Simulation summary

Task: estimate the LDA result for the (110) surface of TiFe2In (space group P4/mmm) (8.5-Å-thick slab).
Answer: work function 4.7 eV

Q: What does HSE06 give for Hg2SrZnO4 (space group P2/m) (remark: doubtful)?
A: The hole mass (harmonic mean over directions) is 1.208 m_e.

Q: What does r2SCAN give for iron at the indium position (site 5 of 6) in In8P5As3 (space group Cm) (substitution level 1/16)?
A: The substitution energy is 1.4 eV.

Task: estimate the MACE-MPA-0 (machine-learned potential) result for Pb2SrCaTe4 (space group P2/m).
Answer: elastic Debye temperature 187.6 K

Task: estimate the HSE06 result for the (11-20) surface of TiSe (space group P-6m2) (6.7-Å-thick slab) (remark: doubtful: the gap is so narrow that the bands may be crossed or inverted).
Answer: computed smallest direct gap 0.120 eV

Task: estimate the PBEsol result for the (10-10) surface of Sc2S3 (space group R-3c) (3.7-Å-thick slab).
Answer: computed band gap 2.3 eV
In experiments on bulk Sc2S3 (Fddd), the band gap is 2.8 eV.

Task: estimate the r2SCAN+rVV10 result for Sc4PtNi2Au (space group R-3m) (remark: doubtful: it includes the strain energy of another functional's geometry).
Answer: formation energy -0.8 eV/atom

Task: estimate the HSE06 result for phosphorus at the arsenic position in Pb2AsI (space group R3m) (substitution level 1/7).
Answer: substitution energy 0.2 eV

Task: estimate the HSE06 result for ThCr2Si2-type GdIr2Si2 (remark: not the ground state).
Answer: density of states within about 0.4 eV of the Fermi level 0.240 states/eV per atom, spin polarisation near the Fermi level 6.22 % and largest spin moment on one atom 7.107 μB

Q: What does PET-MAD-S 1.6 (machine-learned potential) give for the (010) surface of K2AgAuS2 (space group C2/m) (12.6-Å-thick slab)?
A: The surface energy is 0.2 J/m2.

Q: What does r2SCAN+D3(BJ)-ATM give for gold at the platinum position (next to 6 Te) in mitrofanovite Pt3Te4 (substitution level 1/12)?
A: The density of states within about 0.4 eV of the Fermi level is 0.350 states/eV per atom.

Q: What does r2SCAN give for the (110) surface of Ti3Fe4Ga (space group P4/mmm) (6.2-Å-thick slab) (remark: doubtful: it includes the strain energy of another functional's geometry)?
A: The surface energy is 2.1 J/m2.

Q: What does r2SCAN give for a (10-11) film of AlB2 (about 10 Å thick, with Ti for the outermost Al)?
A: The work function is 4.2 eV.

Q: What does SOGGA give for BeZnGe2As4 (space group I-4)?
A: The mean electron effective mass is 0.20 m_e.

Task: estimate the HSE06 result for CaPtGeSi2 (space group I4mm).
Answer: computed band gap 0.0 eV

Task: estimate the PBEsol result for CoNi2Zn (space group I4/mmm).
Answer: density of states within about 0.2 eV of the Fermi level 1.127 states/eV per atom, mean Fermi velocity 2.297 10⁵ m/s, spin polarisation near the Fermi level -65.61 %, shear modulus (Hill average) 83.32 GPa, Young's modulus (Hill average) 219.3 GPa and elastic constant C11 255.0 GPa

Q: What does PBEsol+DMFT give for LaScTi2O6 (space group R3)?
A: The largest lasting moment of a d shell in the paramagnet is 0.937 μB and the largest instantaneous moment of a d shell is 1.338 μB.

Q: What does LDA give for the (001) surface of YNiIn2 (space group Cmcm) (14.5-Å-thick slab)?
A: The work function is 4.3 eV.

Task: estimate the r2SCAN result for the (010) surface of Sc4ZrN5 (space group Immm) (6.7-Å-thick slab).
Answer: density of states within about 0.2 eV of the Fermi level 0.172 states/eV per atom

Task: estimate the PBEsol result for Bi substituting for Sn (6-fold site) in GdV6Sn6 (space group P6/mmm) (1 in 18).
Answer: lattice constant a 5.452 Å, lattice constant c 9.149 Å, mean distance from the doped site to its 6 nearest neighbours 2.792 Å and change in volume per atom 0.414 %

Task: estimate the r2SCAN result for the (001) surface of RhAg2F8 (space group C2/m) (8.7 Å film) (remark: doubtful).
Answer: work function 7.6 eV

Q: What does PBEsol give for Fe6CoPt (space group I4/mmm)?
A: The density of states within about 0.4 eV of the Fermi level is 0.765 states/eV per atom, the spin polarisation near the Fermi level is -36.32 % and the largest spin moment on one atom is 2.754 μB.

Task: estimate the PET-MAD-S 1.6 (machine-learned potential) result for RbAuCdS2 (space group Pcca).
Answer: volume 28 Å³/atom
In the lab, it shows a volume of 27.03 Å³/atom (diffraction).

Task: estimate the PBEsol result for the (001) surface of CsAuSe3 (space group C2/c) (7.1-Å-thick slab).
Answer: surface energy 0.1 J/m2

Task: estimate the HSEsol result for the (110) surface of Ni5Ge (space group Cmme) (8.1 Å film) (remark: doubtful).
Answer: work function 4.7 eV

Task: estimate the TASK result for bromine at the sulfur position (site 2 of 3) in WMoS3Se (space group P-3m1) (substitution level 1/18) (remark: doubtful: the moment doesn't fit the electron count, so bands are partly filled on this k-mesh).
Answer: net spin moment of the cell 0.635 μB and largest spin moment on one atom 0.163 μB

Task: estimate the HSE06 result for La2YAg6Al6 (space group Fmmm).
Answer: density of states within about 0.4 eV of the Fermi level 0.443 states/eV per atom and energy of mixing from YAg2Al2 and LaAg2Al2 in the I4/mmm structure 0.733 meV/atom

Q: What does HSE06 give for a neutral silicon self-interstitial in tugtupite (Na4BeAlSi4O12Cl) (relative to the pure elements, supercell of 46 atoms)?
A: The formation energy is 4.4 eV.

Task: estimate the rSCAN result for Sc4SnC2Sb (space group P-6m2).
Answer: density of states within about 0.4 eV of the Fermi level 0.309 states/eV per atom

Q: What does vdW-DF3-opt1 give for the (11-20) surface of AgRu (space group R-3m) (9.5 Å film)?
A: The work function is 4.6 eV.

Task: estimate the PBEsol+SOC result for the (10-10) surface of GdOs2 (space group P63/mmc) (4.6-Å-thick slab).
Answer: surface energy 2.2 J/m2

Q: What does HSE06 give for the (100) surface of SrMg2SnSi (space group I4mm) (6.9-Å-thick slab)?
A: The computed band gap is 0.0 eV.